Computed values

## monoclinic Cd3Zn2S4Se (#8), neutral missing Zn atom (next to 3 S and 1 Se), 30-site supercell
PBE results
calculated maximum bandgap in the neighbourhood of the Fermi energy: 0.963 eV
calculated HOMO-LUMO gap: 0.000 eV

## monoclinic ZrGe2Si3N8 (#6), neutral missing N atom (site 1 of 8), 42-site supercell
PBEsol results
calculated maximum bandgap in the neighbourhood of the Fermi energy: 0.879 eV
calculated HOMO-LUMO gap: 0.146 eV

## LiInO2 (P4/nmm), Mn substituting for Li, under +1.5% of biaxial strain in the (001) plane (on the ordered crystal's own axes), 25% Mn
HSE06 results
remark: doubtful: the moment doesn't fit the electron count, so bands are partly filled on this k-mesh
calculated maximum bandgap in the neighbourhood of the Fermi energy: 0.270 eV
calculated HOMO-LUMO gap: 0.000 eV
total spin moment per cell: 4.889 Bohr magnetons
largest atomic spin magnetic moment: 4.395 Bohr magnetons
experiment: undoped LiInO2 (tetragonal, I41/amd): band gap 4.0 eV (powder, UV-vis diffuse reflectance)

## Cs2PtI6 (Fm-3m), neutral Pt interstitial, 36-atom cell
r2SCANh results
calculated maximum bandgap in the neighbourhood of the Fermi energy: 0.547 eV
experiment: undoped Cs2PtI6 (Fm-3m): optical gap 1.3 eV (powder, UV-vis-NIR with integrating sphere)